DFT results

In experiments on unstrained BAs (zincblende, F-43m), the band gap is 1.83 eV (single crystal, UV-Vis transmission). hybrid DFT (HSE06) gives cubic BAs (space group F-43m) (+2% uniaxial strain along [001], other dimensions held) a calculated band gap of 1.72 eV.

DFT (LDA) gives trigonal Zn2SrBaSiGe (space group P3m1, no. 156) a calculated band gap of 0.00 eV.

HISS+SOC gives CdSeTe$_4$Zn$_4$ (space group R3m) a calculated band gap of 1.30 eV.

hybrid DFT (HSE06) predicts that MgAgZn2Se4 (space group I-42m) has a calculated band gap of 0.00 eV.

HISS gives TaW$_3$Mo$_3$Al intermetallic (space group R3) (fixed TaNb$_3$Mo$_3$Al cell) a calculated band gap of 0.00 eV.

hybrid DFT (HSE06) gives As$_2$In$_5$P$_2$Sb (space group Cm) (ε_[100] = +1.6%, uniaxial) a calculated band gap of 0.35 eV.

hybrid DFT (HSE06) predicts that ScAlN$_2$ (scandium aluminum nitride) (space group R3m) (ε_[0001] = +1%, uniaxial) has a calculated band gap of 4.20 eV.

hybrid DFT (HSE06) predicts that CGe$_5$ (space group P2$_1$) has a calculated band gap of 0.00 eV.

hybrid DFT (HSE06) gives ZnAgCu intermetallic (space group P3m1) a calculated band gap of 0.00 eV.

DFT (r2SCAN) predicts that Zr$_6$InGa$_2$N$_3$ (zirconium indium gallium nitride) (space group C2/m) has a calculated band gap of 0.00 eV.

hybrid DFT (HSE06) gives Ge$_7$Si$_3$ (space group R3m) (-2% isotropic strain within the (0001) plane) a calculated band gap of 0.77 eV.

B1WC predicts that Ag$_2$GeHgTe$_4$ (space group I-4) (+1.5% isotropic strain within the (001) plane) (remark: doubtful: the gap is so narrow that the bands may be crossed or inverted) has a calculated band gap of 0.11 eV.